formula	space group	case	method	result	measured
stannite CuZn₂GaSe₄	-	-	r²SCAN+rVV10	maximum acousto-optic figure of merit M_2 for longitudinal waves 21.25 10⁻¹⁵ s³/kg; max. Brillouin FOM (n⁷p²/ρv) 112 10⁻⁹ m² s/kg; pressure coefficient of the mean refractive index -9.28 10⁻³ per GPa; max. stress optical coefficient (SOC) 26.07 per TPa	-
Li₄Ni₃Mn₅O₁₆	P2/m, monoclinic	(101) slab	DFT-r2SCAN	surface energy per unit area 1.26 J m-2	-
YCuTe2	P3m1	temperature: 600, bands: hse06, carriers: electrons, doping: 19	perturbation theory (r²SCAN)	ε_∞ (AMSET input) 10.8	-
ThAl₄Si₂	Cmmm, orthorhombic	(021) slab	DFT-r2SCAN	surface energy per unit area 1.02 J m-2	-
CsYHgSe₃	Cmcm, orthorhombic	-	DFT-HSE06	computed lowest direct bandgap 2.36 eV; computed band-gap energy (incl. SOC) 2.26 eV	band gap 2.54 eV (single crystal, (001) face, single-crystal optical absorption), band gap 2.54 eV (orthorhombic, single crystal, (001) face, measured on (001) crystal face)
reidite (ZrSiO₄)	I4₁/a, tetragonal	(001) slab	r²SCAN+rVV10	surface energy per unit area 1.39 J m-2	-
LaPtBr	P-3m1	-	DFT-r2SCAN	shear elastic modulus 8 GPa; modulus of elasticity 21 GPa	-
MgHgSn₂P₄	I4̄, tetragonal	(100) slab	r²SCAN+rVV10	surface energy per unit area 0.80 J m-2	-
AgCuHgGeTe₄	I4̄, tetragonal	-	Boltzmann equation in r²SCAN+rVV10	mode-averaged phonon linewidth normalized by frequency at 300 K in r2SCAN with van der Waals corrections 4.2 %	-
Cd₃BeS₄	I4̄2m, tetragonal	-	PBEsol, with HSE06's band energies	weighted hole mobility μ(m*_DOS/m_e)^(3/2) 35 cm2/V·s; ab-plane hole mobility μ_h for tetragonal, trigonal or hexagonal symmetry 34 cm2/V·s	-
CaZn₂As₂	P3̄m1, trigonal	-	DFT-HSE06	formation energy -0.78 eV per atom	-
BaPtZn2	Cmcm	-	DFT-r2SCAN	net magnetization 0.00 Bohr magnetons per atom	-
ZnPt₃O₆	Cmmm, orthorhombic	-	Boltzmann equation in r²SCAN+rVV10	coherence fraction κ_C/(κ_P + κ_C) at 300 K from r2SCAN BTE calculations 0.86 %; max/min LTC anisotropy at 300 K (DFT-r2SCAN + BTE) 1.72; lowest principal lattice thermal conductivity at 300 K from the phonon Boltzmann equation with r2SCAN force constants 18.25 W m⁻¹ K⁻¹; mean fractional phonon linewidth at T = 300 K from r²SCAN Boltzmann transport calculations 0.94 %; average lattice thermal conductivity at 300 K (r2SCAN+rVV10) 24.7 W m⁻¹ K⁻¹	-
CuBe₂GaSe₄	I4̄2m, tetragonal	-	DFT-r2SCAN	lattice thermal conductivity along the a axis at 300 K from the Boltzmann transport equation with r2SCAN 17.82 W m⁻¹ K⁻¹; BTE-calculated b-direction phonon thermal conductivity κ_ph at 300 K in r2SCAN 17.82 W m⁻¹ K⁻¹; r2SCAN BTE lattice thermal conductivity along c at 300 K 15.25 W m⁻¹ K⁻¹; Λ at κ_cum/κ_L = 0.5 (r2SCAN phonon BTE, 300 K) 177.7 nm; κ_L (avg., isotopically pure, 300 K, r2SCAN-BTE) 17.69 W m⁻¹ K⁻¹; Γ_4ph/Γ_total of heat-carrying phonons (r2SCAN, 300 K) 9.3 %	-
rutile SnO2	P42/mnm	-	r²SCAN+rVV10	calculated density 6.95 g cm⁻³; energy relative to competing phases -548 meV per atom; atomisation energy per atom 5.01 eV per atom	density 6.99 g/cm³ (cassiterite, gem-quality mineral), cohesive energy 1381.1 kJ/mol (enthalpy of atomisation at 298.15 K)
ZnAlSbTe	Pmn21	temperature: 300	DFT-HSE06	c-axis lattice thermal conductivity at 300 K from the Boltzmann transport equation with HSE06 13.55 W m⁻¹ K⁻¹	-